DFT results

At the PET-MAD-S 1.6 (machine-learned potential) level, Al1 B2 Ga1 N4 in P3m1 shows a lowest Γ-point phonon frequency excluding acoustic modes (imaginary reported as negative) of 78.53 cm⁻¹. At the PBE+D3(BJ) level, Cl2 P2 Sb1 V1 in P-6m2 (at the lattice parameters of SbVP2Br2) shows an average nearest-neighbor distance ⟨dNN⟩ of 2.588 Å and a mean distance between the chlorine site and the 3 closest atoms of 2.889 Å. At the revTPSS level, N6 Nb1 Ta5 in Cm shows a theoretical energy gap of 0.00 eV. According to r²SCAN, Co1 Mn1 Ni2 in Pmmm (remark: doubtful: it includes the strain energy of another functional's geometry) has a formation energy from the elements of 0.00 eV atom⁻¹. As measured, Mg2As2O7 (C2/m) has a volume of 11.77 Å³/atom (diffraction). At the PET-OMat-S (machine-learned potential) level, thortveitite-type magnesium pyroarsenate shows a mean atomic volume of 12.3 Å3/atom. According to HSE06@PBE, Hf1 O4 Sn1 in R-3m has a theoretical direct gap Eg,dir of 4.541 eV. At the PBEsol+D3 level, Mg1 S4 Se1 Zn4 in R3m shows a theoretical energy gap of 1.87 eV. According to GGA-PBEsol, ordered HgS0.75Se0.25 in Pm has a mean atomic volume of 26.5 Å3/atom. At the SevenNet-l3i5 (machine-learned potential) level, O6 Pb2 Sn1 Zr1 in P4/mmm shows a lowest Γ-point phonon frequency excluding acoustic modes (imaginary reported as negative) of -154.1 cm⁻¹. At the HSEsol level, Na3 P1 S2 Se2 in Cc (P1 ordering) (remark: doubtful: it includes the strain energy of another functional's geometry) shows an energy relative to the Fmm2 ordering of 2.394 meV/atom. According to GGA-PBE, Au1 Pb4 Rh1 in I422 ((001) biaxial strain, ε∥ = +2%, ε⊥ = 0) has a near-Fermi-level density of states (DOS, window half-width ≈ 0.2 eV) of 0.584 states/eV per atom, a strain energy Es of 8.226 meV/atom and an average in-plane stress (tensile positive) of 2.659 GPa. Experimentally, Ga2O3 (R-3c) has a density of 6.4762 g/cm³ (α (corundum type), 297 K, X-ray density) and a = 4.979, c = 13.429 Å (α (corundum type), 297 K, X-ray diffraction). At the GGA-PBEsol level, α-gallium oxide shows a density ρ of 6.400 g cm⁻³, an average nearest-neighbor distance ⟨dNN⟩ of 1.932 Å, an a of 5.005 Å, a lattice constant c of 13.45 Å and a mean distance between the gallium site and the 6 closest atoms of 2.005 Å. At the GGA-PBEsol level, ZrTa2TiSi4 in Pmmm (at 6 GPa) shows a near-Fermi-level density of states (DOS, window half-width ≈ 0.2 eV) of 0.470 states/eV per atom. According to r²SCAN, Ge2 Si4 W3 in Cm (ε_biax = +2.25% in the (100) plane) has a strain energy Es of 22.38 meV/atom and an average in-plane stress (tensile positive) of 11.02 GPa. In experiments on unstrained TiO2 (P42/mnm), the volume is 10.39 Å³/atom (diffraction). According to GFN1-xTB (tight binding), titanium dioxide (TiO2) in P3121 (ε_[0001] = +1.5%, uniaxial) has a mean atomic volume of 17.0 Å3/atom. At the SevenNet-l3i5 (machine-learned potential) level, KCuF2 in P4/mmm shows a mean atomic volume of 15.9 Å3/atom. As measured, CrSb (hexagonal, P63/mmc) at ambient pressure has an ordered moment of 2.7 μB (for Cr, neutron diffraction). At the GGA-PBEsol level, chromium antimonide (CrSb) in F-43m (pressurized to 10 GPa) shows a near-Fermi-level density of states (DOS, window half-width ≈ 0.2 eV) of 0.443 states/eV per atom, a ⟨vF⟩ of 5.303 10⁵ m/s, a near-EF spin polarization of 86.60 %, a maximum spin magnetic moment on a single atom of 2.857 μ_B and an enthalpy relative to the P63/mmc phase of 1049 meV/atom. According to optB88-vdW, tetratin triphosphide (Sn4P3) in R-3m (remark: doubtful) has a near-Fermi-level density of states (DOS, window half-width ≈ 0.2 eV) of 0.316 states/eV per atom. At the SevenNet-0+D3(BJ) (machine-learned potential) level, GaAlO3 in R3 shows an energy relative to the R32 ordering of -1.284 meV/atom. According to GGA-PBEsol, NiAs-type zirconium monotelluride in P63/mmc has a formation energy from the elements of -0.94 eV atom⁻¹. At the PBE+U level, Cd1 Mn1 O5 Si1 in C2/c shows a theoretical band gap on the k-point mesh, which may exceed the true gap (0 if below 0.1 eV) of 0.84 eV. According to GGA-PBEsol, Cd1 La1 Li1 P2 in Pmmm (pressurized to 5 GPa) (remark: doubtful) has a near-Fermi-level density of states (DOS, window half-width ≈ 0.2 eV) of 0.208 states/eV per atom. At the PET-OMat-S (machine-learned potential) level, C2 Ge2 Pb1 Si3 in R3m shows a formation energy from the elements of 0.23 eV atom⁻¹. According to GGA-PBEsol, Co1 Fe2 Pt1 in Cmmm (at the lattice parameters of Fe2CoNi) (remark: doubtful) has a magnetization M of 1.64 μB per atom.